Simulation summary

According to r2SCAN+rVV10, NiPtS₂Cl₂ in R3̄m has an energy of formation of -0.8 eV/atom.
At the PBEsol level, GdMnNi₃Cu in R3m shows a phonon-limited resistivity at 300 K along the best direction of 17.92 μΩ cm, a mean spin polarisation of a current that phonons alone scatter of -38 %, a size of the mean spin polarisation of a current that phonons alone scatter of 38 % and a largest spin polarisation along any direction of a current that phonons alone scatter of 41 %.
According to phonons alone in r2SCAN, at 300 K, Y₄As₃Se in Pm3̄m (spin-orbit: if heavy) has a phonon-limited resistivity at 300 K in r2SCAN, with any correction for spin-orbit coupling of 19.09 μΩ cm and a mean free path of electrons at 300 K in r2SCAN, with any correction for spin-orbit coupling of 15.0 nm.
At the optB86b-vdW level, Sr₂N in P3̄m1 shows a density of 3.63 g/cm³, an energy above competing phases of -86 meV/atom and a states at Fermi level of 0.32 per eV per atom. As measured, Sr2N (R-3m) has a density of 3.547 g/cm³ (X-ray).
At the r2SCAN level, MgTi3N4 in Pm-3m shows a contrast of the reflectance between polarisations at 633 nm of 0 points and a redness a* less yellowness b* of 14.
At the PBE0 level, BaSrGaNbO₆ in F4̄3m shows a net moment of 0.0 μB/atom.
According to r2SCAN, orthorhombic perovskite BiInO₃ in Pna2₁ has a bulk modulus of 105 GPa.
According to Boltzmann equation in r2SCAN, triclinic ZnMoO₄ (temperature: 300) has a mean lattice thermal conductivity at 300 K by the Boltzmann equation in r2SCAN of 1.28 W/(m K), a lattice thermal conductivity in its worst direction at 300 K by the Boltzmann equation in r2SCAN of 1.18 W/(m K), a ratio of the best direction's lattice thermal conductivity to the worst's at 300 K by the Boltzmann equation in r2SCAN of 1.16, a mean width of the phonons, as a share of their frequency, in r2SCAN at 300 K of 5.6 % and a share of the lattice thermal conductivity that is tunnelling between modes in r2SCAN at 300 K of 41 %.
At the HSE06 level, MgAu₂O₄ in I4₁/a shows a calculated band gap of 3.0 eV.
According to r2SCAN, ordered Hf₀.₅Ti₁.₅B₂C in R3m has an energy of formation of -1.0 eV/atom.
At the r2SCAN level, the Ni₈AlGe₃ (100) surface in Pm (no spin) shows a surface energy of 1.7 J/m2.
According to Boltzmann equation in PET-MAD, on a structure that the potential relaxed and DFT didn't, with Ba's mass set to 40, BaNiO₃ in P6₃/mmc (temperature: 300, mass of: Ba, mass: 40.0) has a mean lattice thermal conductivity at 300 K by the Boltzmann equation in a learned potential, with one element's mass changed of 14.37 W/(m K), a lattice thermal conductivity in its best direction at 300 K by the Boltzmann equation in a learned potential, with one element's mass changed of 34.76 W/(m K), a lattice thermal conductivity in its worst direction at 300 K by the Boltzmann equation in a learned potential, with one element's mass changed of 4.18 W/(m K), a ratio of the best direction's lattice thermal conductivity to the worst's at 300 K by the Boltzmann equation in a learned potential, with one element's mass changed of 8.32, a mean lattice thermal conductivity with one isotope of each element at 300 K by the Boltzmann equation in a learned potential, with one element's mass changed of 15.10 W/(m K) and a mean width of the phonons, as a share of their frequency, at 300 K by the Boltzmann equation in a learned potential, with one element's mass changed of 1.46 %.
At the isotropic Eliashberg theory in r2SCAN level, Sc₃SiS₂ in Immm shows a superconducting temperature by isotropic Eliashberg theory of 0.0 K.
At the r2SCAN+rVV10 level, ordered Sn₀.₅Ge₀.₅Te₀.₅Se₀.₅ in R3m shows a shear modulus of 24 GPa and a Young's modulus of 59 GPa.
At the HSE06 with independent particles, at long wavelengths level, Pb4CuSe4Br in P3m1 (wavelength: 248) shows a long-wave refractive index by independent particles on HSE06's bands of 3.48 and a long-wave birefringence by independent particles on HSE06's bands of 0.072.
At the PBEsol level, ScMgRuAu in F4̄3m shows a volume of 16 Å³/atom.
At the HSE06 level, YB₃O₆ in Cc (no spin) shows a volume of 8 Å³/atom.
According to r2SCAN, RaIn₄Se₇ in Pc (temperature: 300) has a lattice thermal conductivity along c at 300 K by the Boltzmann equation in r2SCAN of 0.27 W/(m K).
At the r2SCAN level, AgScSi₂O₆ in C2/c shows a calculated band gap of 3.5 eV.
According to HSE06 with spin-orbit coupling, BiRuIrTeSe₂ in Pc has a band gap with spin-orbit coupling in HSE06 of 0.66 eV, a spin splitting at the valence edge in HSE06 of 115 meV, a spin splitting at the conduction edge in HSE06 of 20 meV, a linear coefficient of the conduction edge's spin splitting in HSE06 of 0.40 eV Å, a share of Rashba's pattern in the conduction edge's spins in HSE06 of 32 % and a share of the conduction edge's spins on one axis in HSE06 of 68 %.
At the r2SCAN level, the PtSiS (511) surface in P2₁3 (remark: may be polar) shows a surface energy of 1.6 J/m2.
At the HSE06 level, InSe in Pnnm shows a calculated band gap of 1.2 eV. In experiments on InSe (layered), the band gap is 1.29 eV (indirect).
According to Boltzmann equation in r2SCAN, Gd₃PS₃ in Pm3̄m (temperature: 300) (remark: without scattering by spins) has a mean lattice thermal conductivity in r2SCAN at 300 K of 6 W/(m K), a lattice thermal conductivity in its worst direction at 300 K by the Boltzmann equation in r2SCAN of 6.03 W/(m K) and a ratio of the best direction's lattice thermal conductivity to the worst's at 300 K by the Boltzmann equation in r2SCAN of 1.00.
According to r2SCAN, HfNiGa in P6̄2m has a volume of 15 Å³/atom.
According to r2SCAN+rVV10, Mg2PbAs2 in Pnma has a calculated least direct gap of 0.86 eV.
According to r2SCAN+rVV10, the (111) surface of Sr2AgSb in Fm-3m has an ionization energy of 2.7 eV.
According to r2SCAN, Zr₄CoCu₃Si₄As₄ in P4̄2m has a volume of 16 Å³/atom.
At the r2SCAN level, ScIr2In in Fm-3m shows a calculated band gap of 0.0 eV.
At the Boltzmann equation in PET-MAD, on a structure that the potential relaxed and DFT didn't level, Be2SiO4 in I-42d (temperature: 300) shows a share of the lattice thermal conductivity that is tunnelling between modes at 300 K by the Boltzmann equation in a learned potential of 0.91 %, a share of the heat-carrying phonons' scattering that is by four-phonon collisions at 300 K by the Boltzmann equation in a learned potential of 1.8 %, a free path beyond which half of the heat is carried at 300 K by the Boltzmann equation in a learned potential of 128.2 nm, a lattice thermal conductivity along a at 300 K by the Boltzmann equation in a learned potential of 89.90 W/(m K), a lattice thermal conductivity along b at 300 K by the Boltzmann equation in a learned potential of 89.90 W/(m K) and a lattice thermal conductivity along c at 300 K by the Boltzmann equation in a learned potential of 88.75 W/(m K).
At the HSE06 level, In₃As₂P in Cmc2₁ shows a calculated band gap of 0.8 eV. Experiment gives In3As2P (alloy, F-43m) a band gap of 0.7 eV (0 K, transmission edge and photoluminescence).
According to r2SCAN's bands fitted to HSE06's (with spin-orbit coupling), CuIn₃Se₅ in P1 has a band gap of the bands used, in HSE06 with spin-orbit coupling of 1.12 eV.
According to r2SCAN+rVV10, CsInSb4 in C2/c has a net moment of 0.0 μB/atom.